Simulation summary

Q: What does PET-OMat-S (machine-learned potential) give for Pb6S5Se (space group C2/m) (-1.5% biaxial strain in the (100) plane)?
A: The strain energy is 3.531 meV per atom and the avg. in-plane stress (+ = tension) is -1.392 GPa.

Q: What does LDA give for MnAl (space group Pm-3m)?
A: The density of electronic states g(E) within roughly 0.2 eV on either side of the Fermi level is 1.060 states/eV per atom, the Fermi velocity averaged over the Fermi surface is 2.732 10⁵ m/s, the DOS spin polarization near E_F is -81.51 % and the largest local spin magnetic moment μ_spin is 1.690 Bohr magnetons.
Experimentally, MnAl (τ, P4/mmm) has an ordered moment of 1.94 μB (for Mn).

Q: What does SevenNet-l3i5 (machine-learned potential) give for Hg1 Mo4 Pb1 (space group C2/m, No. 12) (under 6 GPa pressure)?
A: The V/N is 17.4 A^3/atom.

Q: What does MACE-MPA-0 (machine-learned potential) give for Cd2 S1 Se1 (space group P-4m2, No. 115) ((110) plane strained biaxially by +3%)?
A: The strain energy is 5.035 meV per atom and the avg. in-plane stress (+ = tension) is 0.922 GPa.

Q: What does optB88-vdW give for TaTe4 (space group P4/mcc)?
A: The bulk modulus K is 36 GPa.

Task: estimate the GGA-PBE result for Al2 Ga1 N7 Sc4 (space group I4mm, No. 107) ((110) plane strained biaxially by +1.5%).
Answer: electron band mass 0.24 m_0

Task: estimate the LDA result for Ca2 O6 Sn1 Ta1 (space group P4/mmm, No. 123) (under 5 GPa pressure).
Answer: volumetric strain -2.776 %

Q: What does r2SCAN+rVV10 give for Al1 Bi2 Fe1 O6 (space group Pmm2, No. 25) (remark: not the ground state)?
A: The calculated band gap E_g is 1.68 eV.

Task: estimate the r²SCAN result for Co1 Fe1 Mn1 Sn1 (space group F-43m, No. 216) (remark: doubtful: it includes the strain energy of another functional's geometry).
Answer: ΔH_f 0.08 eV atom⁻¹

Task: estimate the r²SCAN result for Mn1 Te1 (space group Fm-3m, No. 225) (remark: not the ground state).
Answer: density of states at the Fermi level 0.370 states/eV per atom, Fermi velocity averaged over the Fermi surface 6.496 10⁵ m/s, DOS spin polarization near E_F 13.86 % and largest local spin magnetic moment μ_spin 4.379 Bohr magnetons
In experiments on Mn1 Te1 (NiAs type, P63/mmc), the ordered moment is 5 μB (for Mn).

Task: estimate the GGA-PBE result for Au1 In1 Sb2 (space group P3m1, No. 156).
Answer: V/N 32.8 A^3/atom

Task: estimate the PBE+rVV10L result for Al1 As3 B2 (space group Fmm2, No. 42) (remark: doubtful: it includes the strain energy of another functional's geometry).
Answer: ΔH_f 0.45 eV atom⁻¹

Task: estimate the PET-OMat-S+D3(BJ) (machine-learned potential) result for wurtzite CdSe (space group P6_3mc, No. 186) (+1% strain applied along the [0001] axis).
Answer: V/N 28.8 A^3/atom
In the lab, unstrained CdSe (P63mc) shows a volume of 28.05 Å³/atom (diffraction).

Task: estimate the SevenNet-0 (machine-learned potential) result for O2 Pb1 Sn1 Te1 (space group I4mm, No. 107) (remark: without LO-TO splitting).
Answer: highest-frequency Γ mode without LO–TO splitting 456 cm-1

Q: What does PET-OMat-S (machine-learned potential) give for Hf2 S1 Se1 Te2 (space group P3m1, No. 156) (P3m1 ordering, 10% unlike pairs) (remark: doubtful: it includes the strain energy of another functional's geometry)?
A: The ΔH_f is -1.11 eV atom⁻¹.

Task: estimate the BLYP result for Pb1 S1 Se1 Sn1 (space group R3m, No. 160) (remark: doubtful: it includes the strain energy of another functional's geometry).
Answer: total energy with respect to the P2/m-ordered phase -7.491 meV per atom